rutile-type chromium dioxide; RPBE; density of states within about 0.4 eV of the Fermi level: 0.295 states/eV per atom; spin polarisation near the Fermi level: 99.92 %; largest spin moment on one atom: 2.102 μB
Cu2H [C2/m], neutral H vacancy, 36-atom cell; PBE; density of states within about 0.4 eV of the Fermi level: 0.191 states/eV per atom
tetragonal NbVO4 [P-421m]; PBEsol; volume: 10.8 Å³ per atom
Ta2NbVO10 [Pm]; r2SCAN (remark: doubtful); mean electron mass: 2.04 electron masses
trigonal AlYN2 [P3m1]; SevenNet-0 (machine-learned potential); energy of formation: -1.25 eV per atom
Na2CdPb [F-43m]; PBE; energy of formation: -0.16 eV per atom
trigonal ZnSiN2 (zinc silicon nitride) [P3m1], (11-20) surface, slab thickness = 6.1 Å; HSEsol; calculated band gap: 2.56 eV
monoclinic ordered RuGe0.5Si0.5 [P21]; r2SCAN; calculated smallest direct gap: 0.337 eV [lab value: RuGe0.5Si0.5 (alloy, P213): band gap 0.2 eV (electrical transport)]
triclinic GaIn2PAs2 [P1]; mBJ; calculated widest gap near the Fermi level: 0.693 eV; calculated gap between filled and empty levels: 0.693 eV
HfSnS3Se [P3m1], Nb substituting for Hf, 1 in 4; r²SCAN+rVV10 (remark: doubtful); net spin moment of the cell: 0.500 μB; largest spin moment on one atom: 0.410 μB
triclinic Ga2In3AlN6 [P1]; MACE-MPA-0+D3(BJ) (machine-learned potential); bulk modulus: 138 GPa
3R-tungsten disulfide [R3m], 2D sheet, 3L; LDA (remark: doubtful); ionization potential: 5.25 eV [lab value: WS2 (R3m): ionisation energy 5.74 eV (film, 1 layer)]
tetragonal Al2GaAs3 [I-4m2], (100) surface, slab thickness = 4.0 Å; PBEsol; surface energy: 0.64 J/m²
In3GaP3As [Pm]; PET-MAD-S 1.6 (machine-learned potential); energy of mixing from In4P3As and Ga4P3As in the Amm2 structure: 24.01 meV/atom
Zr (zirconium), slab model of the (0001) surface, thickness ~8 Å, Nb replacing the outermost Zr atoms; PBE; work function: 4.25 eV
orthorhombic WNbGeSi3 [Amm2]; PBEsol; volume: 14.3 Å³ per atom